First-principles data

At the WC level, the Ni-Cu-Sn compound NiCuSn<sub>2</sub> in Pnnm shows a volume per atom of 17 Å³/atom.
According to r²SCAN+D3(BJ), GaB<sub>5</sub>N<sub>3</sub>P<sub>3</sub> in P3m1 has an enthalpy of formation of -0.3 eV per atom.
At the r²SCAN+rVV10 level, MoReS<sub>4</sub> (molybdenum rhenium sulfide) in Cm (remark: doubtful: it includes the strain energy of another functional's geometry) shows an enthalpy of formation of -0.7 eV per atom.
At the PET-OMat-S (machine-learned potential) level, PtIrGe<sub>2</sub> (platinum iridium germanide) in Pmc2<sub>1</sub> shows a volume per atom of 16 Å³/atom.
At the rVV10 level, B<sub>2</sub>NP in Amm2 shows a volume per atom of 13 Å³/atom.
According to DFT (PBEsol), InGaAlAs<sub>3</sub> (indium gallium aluminum arsenide) in P3m1 (at the lattice parameters of InGaAlSb<sub>3</sub>) has an incompressibility of 18 GPa.
According to PBE+D3, ordered Mg<sub>0.5</sub>Zn<sub>0.5</sub>O in R3m (+1.6% (0001) biaxial strain) has an E(ε) − E(0) of 4.818 meV atom⁻¹ and a ⟨σ<sub>∥</sub>⟩ (tension positive) of 3.851 GPa.
According to rigid-ion Morse (force field), Mg3ZnO4 in Pm-3m (at 15 GPa) has a volume per atom of 9 Å³/atom.
According to LAK, AgCuIn2 in Pmm2 has a density of states within about 0.2 eV of the Fermi energy of 0.253 states/eV per atom and a ⟨v<sub>F</sub>⟩ of 10.19 10⁵ m/s.
According to PET-OMat-S (machine-learned potential), PbIrPAs in P3m1 (+1% biaxial strain in the (0001) plane) has an E(ε) − E(0) of 0.701 meV atom⁻¹ and a ⟨σ<sub>∥</sub>⟩ (tension positive) of 0.443 GPa.
At the PET-OMat-S (machine-learned potential) level, GeSi<sub>2</sub>C<sub>3</sub> in P6<sub>3</sub>mc (at the lattice parameters of SnSi<sub>2</sub>C<sub>3</sub>) shows an incompressibility of 115 GPa.
According to DFT-LDA, Ge2Ga2O5 in P-3m1 (at 1 GPa) has a directionally averaged hole effective mass (harmonic mean) of 0.985 m_0.
At the r2SCAN meta-GGA level, YIn<sub>2</sub>N<sub>3</sub> (yttrium indium nitride) in C2/c (-4.5% (001) biaxial strain) shows a cell parameter a of 5.486 Å, a unit-cell parameter b of 9.674 Å, a cell length c of 5.914 Å, a mass density of 7.995 g/cc, a mean distance to the closest neighbouring atom of 2.280 Å and a minimum distance from Y to its nearest neighbors of 2.326 Å.
According to DFT (PBE), Sn<sub>3</sub>Zn<sub>3</sub>As<sub>4</sub> (tin zinc arsenide) in P-42m (remark: doubtful) has a density of states within about 0.2 eV of the Fermi energy of 0.245 states/eV per atom.
At the DFT (PBE) level, the Y-Fe compound YFe<sub>3</sub> in R-3m (-0.8% (0001) biaxial strain) shows a density of states within about 0.4 eV of the Fermi energy of 1.017 states/eV per atom, a spin polarization near E<sub>F</sub> of -16.69 %, a maximum spin magnetic moment on a single atom of 2.205 Bohr magnetons, an E(ε) − E(0) of 1.241 meV atom⁻¹ and a ⟨σ<sub>∥</sub>⟩ (tension positive) of -1.532 GPa. As measured, unstrained YFe3 (R-3m) has an ordered moment of 1.77 μB (polycrystal, for Fe, 2 K, mean over Fe sites).
At the PET-OMAD-S+D3(BJ) (machine-learned potential) level, In<sub>3</sub>GaTe<sub>2</sub>Se<sub>2</sub> in P3m1 shows an enthalpy of formation of -0.3 eV per atom.